GGA-PBEsol run on MnWC₂ (space group #38) finished: mean atomic volume = 9.0 A^3/atom
LDA run on pyrite-type PdSe₂, cubic FeS2 (pyrite) type input geometry finished: mean atomic volume = 18.9 A^3/atom; vs lab value: PdSe2 (Pbca): volume 21.20 Å³/atom (diffraction)
CHGNet 0.3.0 (machine-learned potential) run on γ-Ca₂SiO₄ finished: mean atomic volume = 14.1 A^3/atom; vs lab value: volume 13.72 Å³/atom (diffraction)
SCAN run on LiLu2Pt (space group Fm-3m) finished: mean atomic volume = 19.5 A^3/atom
MACE-MPA-0+D3(BJ) (machine-learned potential) run on K₂LaYTe₄ (space group #12) finished: mean atomic volume = 36.1 A^3/atom
GGA-PBEsol run on TiTaAl4 (space group Imma), +2.4% biaxial strain in the (100) plane finished: mean atomic volume = 16.2 A^3/atom
WC run on Ti₃AlGe (space group #221) finished: mean atomic volume = 19.8 A^3/atom
PET-OMat-S (machine-learned potential) run on Cu2CdZnO4 (space group Cm) finished: mean atomic volume = 13.1 A^3/atom
GGA-PBE run on CoGe (space group Pm-3m) finished: mean atomic volume = 12.7 A^3/atom
r²SCAN run on β-NaFeO2-type MgSiN₂, biaxial ε∥ = +2%, (010) plane finished: mean atomic volume = 10.9 A^3/atom
GGA-PBEsol run on normal spinel Mg2TiO4 (space group Fd-3m), at 2.5 GPa finished: mean atomic volume = 10.3 A^3/atom
GGA-PBE run on HfTiO₄ (space group #113) finished: mean atomic volume = 11.7 A^3/atom
r²SCAN run on BaMg₃Al₂Nb₂O₁₂ (space group #107) finished: mean atomic volume = 12.9 A^3/atom
PET-OMat-S (machine-learned potential) run on WNb₂ (space group #164) finished: mean atomic volume = 17.5 A^3/atom
GGA-PBE run on SnGe (space group #186) finished: mean atomic volume = 29.9 A^3/atom
GGA-PBE run on In₄GaSbAs₄ (space group #119) finished: mean atomic volume = 30.0 A^3/atom
PBE+D3(BJ) run on Sb₂SSeTe (space group #160), biaxial ε∥ = -0.75%, (0001) plane finished: mean atomic volume = 26.6 A^3/atom
SevenNet-l3i5+D3(BJ) (machine-learned potential) run on Mg₄ZnO₅ (space group #166), biaxial ε∥ = +1.5%, (101̄0) plane finished: mean atomic volume = 9.6 A^3/atom
GGA-PBEsol run on MgCdZnO₃ (space group #8), biaxial ε∥ = +1%, (001) plane finished: mean atomic volume = 13.3 A^3/atom
MACE-MPA-0 (machine-learned potential) run on Ga₆PNAs₃Sb (space group #8), biaxial ε∥ = +1%, (010) plane finished: mean atomic volume = 22.1 A^3/atom
r²SCAN run on bcc Ta, 20 GPa finished: mean atomic volume = 16.6 A^3/atom; vs lab value: Ta (Im-3m) at ambient pressure: volume 18.06 Å³/atom (diffraction)
GFN1-xTB (tight binding) run on Ag (space group Fm-3m) finished: mean atomic volume = 18.9 A^3/atom; vs lab value: volume 17.06 Å³/atom (diffraction)
MACE-MPA-0 (machine-learned potential) run on AgNa₃O₂ (space group #166) finished: mean atomic volume = 20.6 A^3/atom; vs lab value: AgNa3O2 (Ibam): volume 14.68 Å³/atom (diffraction)
PET-OMAD-S+D3(BJ) (machine-learned potential) run on CsO₃Cl (space group #31), biaxial ε∥ = +4.5%, (100) plane finished: mean atomic volume = 19.2 A^3/atom; vs lab value: unstrained CsO3Cl (R3m): volume 19.67 Å³/atom (298 K, diffraction)
GGA-PBEsol run on PtAu (space group #187) finished: mean atomic volume = 16.0 A^3/atom
GGA-PBEsol run on CdZn2O3 (space group I-4m2) finished: mean atomic volume = 13.2 A^3/atom
r²SCAN run on Ta2Nb3VN6 (space group P3m1), P3m1 order with 0% unlike pairs finished: mean atomic volume = 10.5 A^3/atom
GGA-PBEsol run on SrPbTi₂O₆ (space group #25), biaxial ε∥ = -0.75%, (010) plane finished: mean atomic volume = 12.0 A^3/atom
PBE+rVV10L run on Re₃B (space group #63) finished: mean atomic volume = 12.5 A^3/atom; vs lab value: volume 12.21 Å³/atom (diffraction)
GGA-PBEsol run on Mg₂CoAg (space group #123) finished: mean atomic volume = 15.4 A^3/atom
SevenNet-l3i5 (machine-learned potential) run on CaCu₂O₂ (space group #141) finished: mean atomic volume = 13.5 A^3/atom
PBE+U run on SmGd₃Al₄O₁₂ (space group #6) finished: mean atomic volume = 10.7 A^3/atom